Simulation summary

[PET-OMAD-S+D3(BJ) (machine-learned potential)] Hg2Cd2Se3Te [Pm], +1.5% biaxial strain in the (100) plane: energy relative to the unstrained structure = 3.129 meV atom⁻¹, mean in-plane normal stress in the tension-positive convention = 1.162 GPa
[r2SCAN] rhombohedral GaAlNP [No. 160]: atomic volume = 15.3 Å³ per atom
[HSE06] trigonal La-Sc-Ni-Ga compound LaScNi₂Ga₂ [No. 164]: enthalpy of formation = -0.64 eV atom⁻¹
[PBEsol] AuBi3O6 [P2/m] (remark: without LO-TO splitting): ω_max(Γ) = 595 cm^-1
[vdW-DF3-opt1] Sc2InGaN4 [R3m]: enthalpy of formation = -1.10 eV atom⁻¹
[HISS+SOC] tetragonal Ta-Ag compound Ta₂Ag [No. 129]: DOS within ~0.2 eV of EF = 0.443 states/eV per atom
[HSE06] SrAgNiZn [R3m], on the lattice of SrIrNiZn: DOS within ~0.2 eV of EF = 0.344 states/eV per atom, mean Fermi speed = 6.637 10⁵ m/s
[r2SCAN] monoclinic calcium lutetium lithium sulfide CaLuLiS₃ [No. 12] (remark: without LO-TO splitting): ω_max(Γ) = 422 cm^-1
[HISS] tetragonal Nb-Rh compound NbRh [No. 123], [100], [001] shear strain component = +2.4%: calculated energy gap = 0.00 eV; vs experimental value: unstrained NbRh (L1_0, P4/mmm): band gap = 0 eV (a metal, no gap)
[r2SCAN] tetragonal Hf-W compound HfW₃ [No. 123], constrained to the HfNb₃ lattice: ab-plane ρ × λ = 7.019 10⁻¹⁶ Ω m², ρ × λ parallel to the c axis = 7.335 10⁻¹⁶ Ω m²
[HISS] trigonal V-Mo compound V₅Mo [No. 164] (remark: doubtful: it relaxed to a cell whose proportions differ from the given one's by over 8%; without LO-TO splitting): ω_max(Γ) = 313 cm^-1
[PET-OMAD-S (machine-learned potential)] rhombohedral aluminum tin sulfide AlSnS₂ [No. 166]: elastic tensor component C11 = 103.9 GPa, elastic tensor component C12 = 49.51 GPa, elastic tensor component C13 = 22.00 GPa, elastic tensor component C33 = 218.4 GPa, elastic tensor component C44 = -24.51 GPa
[PBEsol] trigonal BaTiP₂O₈ [No. 164]: minimum optical phonon frequency ω_min at the Γ point (imaginary modes negative) = -79.42 cm^-1, mean electronic dielectric constant ε∞ = 3.718, directionally averaged long-wavelength refractive index = 1.928, Δn (ne − no) = -0.082
[LDA] tetragonal TiHf₂CN₂ [No. 107]: enthalpy of formation = -1.79 eV atom⁻¹
[r²SCAN+SOC] tetragonal Hf-Zr-Au compound HfZr₂Au [No. 123]: DOS within ~0.2 eV of EF = 0.739 states/eV per atom, mean Fermi speed = 2.560 10⁵ m/s
[optB88-vdW] rhombohedral hafnium titanium selenide Hf₂TiSe₆ [No. 148], under biaxial strain of -1.5% in the (0001) plane: DOS within ~0.2 eV of EF = 0.103 states/eV per atom
[PBEsol] BaZn2GaSi [I4mm]: enthalpy of formation = -0.36 eV atom⁻¹
[vdW-DF3-opt2] hexagonal cesium silver telluride CsAgTe [No. 187]: atomic volume = 36.9 Å³ per atom
[DD-r²SCANH] tetragonal magnesium gallium selenide MgGa₂Se₄ [No. 111]: calculated smallest direct gap = 2.721 eV; vs experimental value: MgGa2Se4 (defect chalcopyrite-like, tetragonal, I-4): band gap = 2.96 eV (powder, 300 K, UV-Vis-NIR diffuse reflectance)
[r2SCAN] triclinic BaB₂SiTe₆ [No. 1], constrained to the BaB₂SiSe₆ lattice: calculated smallest direct gap = 1.067 eV
[MACE-MPA-0 (machine-learned potential)] KHfTe2 [R3m]: atomic volume = 32.0 Å³ per atom
[WC] tetragonal SrNbNO₂ [No. 99], [100], [001] shear strain component = +4.5%: calculated energy gap = 1.55 eV; vs experimental value: unstrained SrNbNO2 (alloy, I4/mcm): band gap = 1.9 eV (optical absorption edge)
[HSE06] rhombohedral magnesium zinc selenide Mg₃Zn₄Se₇ [No. 146] (remark: without LO-TO splitting): ω_max(Γ) = 296 cm^-1
[optB88-vdW] D022 VPd₃ [No. 139], under biaxial strain of -2% in the (001) plane: net magnetic moment μ = 0.14 μB/atom